r²SCAN gives the (100) surface plane of Ge32RhSi31 [P-43m, No. 215] a specific surface energy of 1.26 J/m2.
r²SCAN gives the (112) surface plane of Ge2Mg2Pt [C2/m, No. 12] a specific surface energy of 0.90 J/m2.
r²SCAN gives a neutral N vacancy in Ca3GeN3 [R-3] a vacancy-induced change in total magnetic moment of 1 μ_B.
r²SCAN gives the (10-11) surface plane of BRh3Sb [P63/m, No. 176] a specific surface energy of 1.58 J/m2.
r²SCAN predicts that the (001) surface plane of CuGa3P2Se2 [P-4m2, No. 115] (remark: may be polar) has a specific surface energy of 1.16 J/m2.
r2SCAN+rVV10 predicts that H3Pd4 [R-3m, No. 166] has a calculated density of 10.73 g/cm3, a ΔE vs. competing phases of 24 meV/atom, an E_coh per atom of 3.62 eV/atom and a Fermi-level density of states of 0.24 per eV per atom.
HSE06 gives GaSe2 [C2/m] a calculated energy band gap of 0.85 eV.
r²SCAN gives CdGaPS [R3m, No. 160] a calculated density of 4.31 g/cm3, an E_coh per atom of 2.91 eV/atom and a Fermi-level density of states of 0.179 per eV per atom.
r2SCAN+rVV10 predicts that AuGdTe2 [P-421m, No. 113] has a formation energy of -0.99 eV/atom.
r2SCAN+rVV10 gives La2PbSe4 [I-42d, No. 122] a calculated density of 7.02 g/cm3, a ΔE vs. competing phases of 9 meV/atom and an E_coh per atom of 5.05 eV/atom.
DD-RSH-CAM gives mullite-type Bi2Ga4O9 a calculated fundamental gap at the DD-RSH-CAM level of 5.16 eV. Measurements on it find a band gap of 2.75 eV (powder).
the study of adsorption in HSE06+D4 (starting from r2SCAN's structures) gives the (100) surface plane of CuInS4Si [I-4, No. 82] (remark: at this coverage) an energy change on hydrogen adsorption using the HSE06 hybrid functional with Grimme's D4 dispersion of 0.67 eV.